r2SCAN gives MgTiMoSe4 (space group Cm, no. 8) a formation energy of -1.0 eV per atom.

r2SCAN predicts that NaCl-type InP has a formation energy of -0.1 eV per atom. In the lab, InP (F-43m) shows a formation enthalpy of -75 kJ/mol, or -0.39 eV/atom (298 K, thermochemical tables).

r2SCAN+rVV10 gives Cu2InAlS4 (space group I-4) a formation energy of -0.8 eV per atom.

r2SCAN predicts that HfCoGa (space group P-62m, no. 189) has a formation energy of -0.5 eV per atom.

r2SCAN+rVV10 predicts that Ho3InN (space group Pm-3m, no. 221) has a formation energy of -1.2 eV per atom.

r2SCAN gives Ta8InC4 (space group C2/m) a formation energy of -0.5 eV per atom.

r2SCAN+rVV10 gives PdTeI2 (space group P21/m, no. 11) a formation energy of -0.3 eV per atom.

r2SCAN+rVV10 gives ZnGa2TeSe3 (space group P2/m, no. 10) a formation energy of -0.6 eV per atom.

r2SCAN gives La2Pt8As (space group Amm2, no. 38) a formation energy of -0.9 eV per atom.

PBEsol gives CuHg3Se4 (space group I-42m, no. 121) a formation energy of -0.2 eV per atom.

r2SCANh gives GaSb3O6 (space group Cmc21, no. 36) a formation energy of -1.4 eV per atom.

r2SCAN+D4 gives La3Pt4 (space group R-3, no. 148) a formation energy of -1.2 eV per atom.